Computed values

InBaGeH [#156] / SCAN / atomic volume 23.8 Å3/atom
GaInAlAsP2 [#20] / SOGGA / atomic volume 22.4 Å3/atom
cobalt gallium germanide Co3Ga2Ge [#65] / DFT (LDA) / atomic volume 11.3 Å3/atom
Al3P2As [#119], +1% biaxial strain parallel to (110) / PET-OMat-S (machine-learned potential) / atomic volume 21.9 Å3/atom
zirconium vanadium arsenide ZrVAs2 [#186] / DFT-HSE06 (remark: not the ground state) / atomic volume 19.1 Å3/atom
hafnium tantalum molybdenum carbide HfTaMo2C4 [#65] / DFT-HSE06 / atomic volume 10.9 Å3/atom
ZrSrP2O8 [#12] / r2SCAN+D3(BJ)-ATM / atomic volume 13.8 Å3/atom
Al2GaBN4 [#82], -3% biaxial strain parallel to (001) / DFT-r2SCAN / atomic volume 9.1 Å3/atom
Ga2Sb2TeS3Se2 [P1] / MACE-MPA-0 (machine-learned potential) / atomic volume 31.4 Å3/atom
AlGaNSb [#26] / DFT-PBEsol / atomic volume 18.2 Å3/atom
ZrHfCSe [#186] / PET-MAD-S 1.6 (machine-learned potential) / atomic volume 16.1 Å3/atom
magnesium rhodium zinc silicide Mg2Rh4ZnSi [#123] / DFT-PBEsol / atomic volume 13.4 Å3/atom
AgHg2GaS4 [I-42m], +1% biaxial strain in the (001) plane / DFT-PBEsol / atomic volume 23.2 Å3/atom
silver thallium selenide AgTlSe [#62] / DFT-HSE06 / atomic volume 25.1 Å3/atom [experimental value: volume 25.11 Å³/atom (diffraction)]
cadmium mercury magnesium sulfide Cd2HgMgS4 [#160] / DFT-PBEsol / atomic volume 24.3 Å3/atom
Ta3Tl [P4/mmm], at 4.5 GPa / r2SCAN+rVV10+SOC / atomic volume 18.2 Å3/atom
scandium barium tin oxide Sc2BaSnO6 [#146] / DFT-PBEsol / atomic volume 13.2 Å3/atom
intermetallic VCo3Al2 [#123] / DFT-PBEsol / atomic volume 11.4 Å3/atom
intermetallic GaAlBi2 [#160] / DFT-PBEsol / atomic volume 31.9 Å3/atom
intermetallic Co3Ga [#139] / HSEsol (remark: doubtful: the cell isn't fully relaxed) / atomic volume 11.5 Å3/atom
tetragonal hafnia / revTPSS / atomic volume 11.0 Å3/atom [experimental value: HfO2 (P21/c): volume 11.53 Å³/atom (diffraction)]
Zn4CdSe4Te [#8] / DFT-PBEsol / atomic volume 24.5 Å3/atom
SiSn [#186], -1% biaxial strain parallel to (0001) / DFT-r2SCAN / atomic volume 26.8 Å3/atom
NbCo2 [Fd-3m] / DFT-r2SCAN / atomic volume 12.4 Å3/atom [experimental value: volume 12.95 Å³/atom (diffraction)]